Simulation summary

With HSE06, we obtain for IrSn2 [P42/mnm] a ΔH_f of -0.29 eV per atom.
With r²SCAN, we obtain for La2GaAl2Ge [P-6m2] (+1% biaxial strain parallel to (0001)) a density of states within about 0.2 eV of the Fermi energy of 0.406 states/eV per atom, a strain energy E_s of 2.544 meV per atom and an average in-plane stress (tensile positive) of 1.715 GPa.
With EAM (force field), we obtain for AlZr3 [Pmm2] a volume per atom of 22.3 Å3/atom. In the lab, AlZr3 (Pm-3m) shows a volume of 21.18 Å³/atom (diffraction).
Calculations on ordered In0.25Al0.75N [Pm] with PBEsol+D3(BJ) yield a volume per atom of 11.5 Å3/atom.
Calculations on RbCsAgAu3P2 [Cm] with HSE06 (remark: doubtful: it includes the strain energy of another functional's geometry) yield an enthalpy of mixing ΔH_mix from the I-4m2 end members RbCsAu4P2 and RbCsAg4P2 of -3.857 meV per atom.
Calculations on SnPbGe4S2Te4 [Cm] with HSE06 yield a smallest first-neighbour distance of tin of 2.648 angstrom and a maximum first-shell Sn–neighbour separation r_max of 2.701 angstrom.
With r²SCAN+rVV10, we obtain for GeBi2Te4 [R-3m] a lowest optical-branch frequency at the BZ center (negative for an imaginary mode) of 29.78 1/cm.
Calculations on MnFe2Si [Fm-3m] with HLE17 yield a density of states within about 0.2 eV of the Fermi energy of 1.096 states/eV per atom, an average v_F of 2.769 10⁵ m/s, a spin polarization near E_F of -59.59 % and a maximum atom-resolved spin moment of 2.978 Bohr magnetons.
Calculations on Sc2ZrTiAg8 [I4/mmm] with HSE06 yield a volume per atom of 18.5 Å3/atom.
With HISS, we obtain for In2SbSe [P4/mmm] (lattice parameters set to In2SbTe values) (remark: without LO-TO splitting) an ω_max(Γ) of 136 1/cm.
With r²SCAN, we obtain for ordered In0.4Ga0.6Sb [R3m] a lowest optical-branch frequency at the BZ center (negative for an imaginary mode) of 28.82 1/cm, an orientation-averaged phonon thermal conductivity at room temperature of 11.45 W m⁻¹ K⁻¹, a κ_L (⊥ c, 300 K) of 12.67 W m⁻¹ K⁻¹ and a mean phonon thermal conductivity κ_ph at room temperature, excluding phonon-isotope scattering of 11.58 W m⁻¹ K⁻¹.
With PET-MAD-S 1.6 (machine-learned potential), we obtain for Al4NP2As [P-4m2] a polycrystalline shear modulus in the Voigt-Reuss-Hill approximation of 59.16 GPa, a Hill Young's modulus E_H of 146.8 GPa, a second-order elastic constant C11 of 177.8 GPa, a second-order elastic constant C12 of 39.51 GPa, a second-order elastic constant C13 of 67.98 GPa and a second-order elastic constant C33 of 143.5 GPa.
Calculations on Y3CoNi2 [P4/mmm] with r²SCAN yield a volume per atom of 19.3 Å3/atom.
With HSE06, we obtain for LiSrRhF6 [P312] a ΔH_f of -2.91 eV per atom.
Calculations on Sr2Hf3O8 [C2/m] with v2-sregTM (remark: doubtful) yield an average electron effective mass of 0.70 m₀.
Calculations on Ca2AsI [R-3m] with LDA yield a ΔH_f of -1.65 eV per atom.
Calculations on W2V2Si3Ge [Pm] with PET-OMAD-S (machine-learned potential) (remark: without LO-TO splitting) yield an ω_max(Γ) of 440 1/cm.
Calculations on ZrHfC2 [R3m] with r²SCAN+SOC yield a calculated E_g (direct) of 0.494 eV.
With HISS, we obtain for Ti3CoRh2 [P4/mmm] a calculated electronic band gap of 0.00 eV.
Calculations on SnSiO4 [Cmmm] (at 5 GPa) with PBEsol yield a calculated E_g (direct) of 2.318 eV.
Calculations on Sr3VPO8 [R3m] with SOGGA yield a volume per atom of 13.2 Å3/atom.
Calculations on InLaYAl [F-43m] with PBEsol yield a compression modulus of 60 GPa.
Calculations on ScBi2SbS6 [P1] (under uniaxial strain of +1.2% in the [001] direction) with PET-OMAD-S (machine-learned potential) yield a volume per atom of 25.5 Å3/atom.
With r²SCAN, we obtain for Na3In3SeS5 [P31m] a mass density of 4.171 g/cc, a mean nearest-neighbour distance of 2.702 angstrom, a unit-cell parameter a of 6.633 angstrom, a unit-cell edge length c of 6.821 angstrom, an average distance from Se to its 6 nearest neighbors of 2.847 angstrom and an average distance from S to its 6 nearest neighbors of 2.788 angstrom.